Calculated properties

| Crystal | Space group | Case | Method | Result | observed |
|---|---|---|---|---|---|
| monoclinic Ti2WSi2Ge4 | C2 | - | LAK | density of states N(E) averaged over approximately EF ± 0.4 eV 0.294 states/eV per atom | - |
| orthorhombic Sr4Sn2BiSbP4 | Fmm2 | Ba on the Sr site (next to 5 P and 1 Sn), 1 in 8 | PBE+D3 | density of states N(E) averaged over approximately EF ± 0.4 eV 0.319 states/eV per atom | - |
| rhombohedral iron palladium | R-3m | - | GGA-PBEsol | density of states N(E) averaged over approximately EF ± 0.4 eV 0.934 states/eV per atom; spin polarisation in the vicinity of the Fermi level -60.93 %; largest on-site spin moment 2.841 Bohr magnetons | FePd (CuAuI type, P4/mmm): ordered moment = 2.85 μB (for Fe) |
| W | Im-3m | - | GGA-PBEsol | density of states N(E) averaged over approximately EF ± 0.4 eV 0.483 states/eV per atom; Drude plasma energy ħω_p averaged over directions 7.763 eV; direction-averaged ρλ 7.947 10⁻¹⁶ Ω m² | plasma energy = 6.2 eV (295 K, Drude fit); W (Im-3m): product of resistivity and mean free path = 10.1 10⁻¹⁶ Ω m² (film, by Fuchs' model, Fuchs-Sondheimer fit of resistivity against thickness) |
| SnP3 | R-3m | neutral Sn-on-P antisite, 32-atom cell | GGA-PBE | density of states N(E) averaged over approximately EF ± 0.4 eV 0.219 states/eV per atom | - |
| trigonal Hf2ZrCN2 | P3m1 | - | DFT-LDA | density of states N(E) averaged over approximately EF ± 0.4 eV 0.282 states/eV per atom | - |
| Sr2Sc2CAs2 | P-6m2 | - | GGA-PBE | density of states N(E) averaged over approximately EF ± 0.4 eV 0.348 states/eV per atom | - |
| hexagonal zirconium nitride | P6_3/mmc | C on the N site, 1 in 18 | GGA-PBEsol | density of states N(E) averaged over approximately EF ± 0.4 eV 0.272 states/eV per atom | - |
| trigonal HfNbCN | P3m1 | - | DFT-LDA | density of states N(E) averaged over approximately EF ± 0.4 eV 0.199 states/eV per atom | - |
| trigonal TiTaAlC | P-3m1 | - | GGA-PBE | density of states N(E) averaged over approximately EF ± 0.4 eV 0.314 states/eV per atom | - |
| orthorhombic ordered AgAl0.5In0.5 | Pmm2 | - | MS2 | density of states N(E) averaged over approximately EF ± 0.4 eV 0.285 states/eV per atom | - |
| LaPdCu4 | R3m | In substituting for Pd, 1 in 4 | GGA-PBE | density of states N(E) averaged over approximately EF ± 0.4 eV 0.426 states/eV per atom | - |